PET-MAD-S 1.6 (machine-learned potential) predicts that Ba6MoWO12 [R-3] (-2% biaxial strain in the (10-10) plane) has a volume of 18.0 Å³/atom.

PBEsol gives Sr2FeIr4Ge3 [P-4m2] (-0.75% uniaxial strain along [110]) a volume of 18.1 Å³/atom.

PBEsol gives L12 FePd3 (-1.6% uniaxial strain along [110]) a volume of 14.0 Å³/atom.

HSE06 gives Ta2SnO6 [C2/c] (-2% uniaxial strain along [010]) a volume of 12.9 Å³/atom. In experiments on unstrained Ta2SnO6 (Cc), the volume is 12.85 Å³/atom (diffraction).

HSE06 predicts that TaPt2Ni [I4/mmm] has a volume of 14.4 Å³/atom.

r²SCAN+D3(BJ) gives C9H7N5 [P-1] (at 4.5 GPa) a volume of 8.3 Å³/atom. Experiment gives C9H7N5 (P-1) at ambient pressure a volume of 10.68 Å³/atom (293 K, diffraction).

HSE06 gives W4Ag [I4/m] a volume of 16.1 Å³/atom.

r²SCAN+rVV10 gives Ti4InC2O [P-6m2] a volume of 12.3 Å³/atom.

HSE06 gives BeZnSi2As4 [P1] a volume of 20.2 Å³/atom.

r2SCAN predicts that PuIr3B2 [P6/mmm] (+2.4% biaxial strain in the (0001) plane) has a volume of 13.9 Å³/atom.

r2SCAN predicts that Sc4NiIn3 [P4/mmm] (spins ferromagnetic) has a volume of 20.7 Å³/atom.

PBEsol gives Ni2Cu2InBi [P-6m2] a volume of 14.9 Å³/atom.

r2SCAN predicts that TaW2SiGe [Pmc21] has a volume of 15.3 Å³/atom.

LAK gives Al4As3Sb [R3m] (+2% uniaxial strain along [0001]) a volume of 25.6 Å³/atom.

SCAN predicts that Na2BeGeSb2 [P3m1] has a volume of 25.5 Å³/atom.

MACE-MPA-0 (machine-learned potential) gives HfTiZr2O2 [P1] (at 6 GPa) a volume of 14.6 Å³/atom.

MS1 predicts that CoPt3Al12 [P4/mmm] has a volume of 14.5 Å³/atom.

LDA gives hcp ruthenium metal (+1.5% uniaxial strain along [11-20]) a volume of 13.1 Å³/atom. Measurements on unstrained Ru (P63/mmc) find a volume of 13.57 Å³/atom (diffraction).

HSE06 predicts that CrIn12 [Im-3] (remark: not the ground state) has a volume of 25.5 Å³/atom.

PBEsol gives Fe6Co2PtNi [P4mm] a volume of 11.5 Å³/atom.

r2SCAN predicts that Zr4CoSe8 [C2/m] has a volume of 23.2 Å³/atom.

PBEsol gives Ca4Mn3Zn [Pmm2] (at 1.5 GPa) a volume of 23.9 Å³/atom.

r2SCAN gives LuFeGe2 [Cmcm] (-3% biaxial strain in the (001) plane) a volume of 16.9 Å³/atom.

MS0 gives open-framework elemental silicon (Si24) [Cmcm] (+0.8% uniaxial strain along [001]) a volume of 21.8 Å³/atom. Experiment gives unstrained Si (Fd-3m) a volume of 20.02 Å³/atom (diffraction).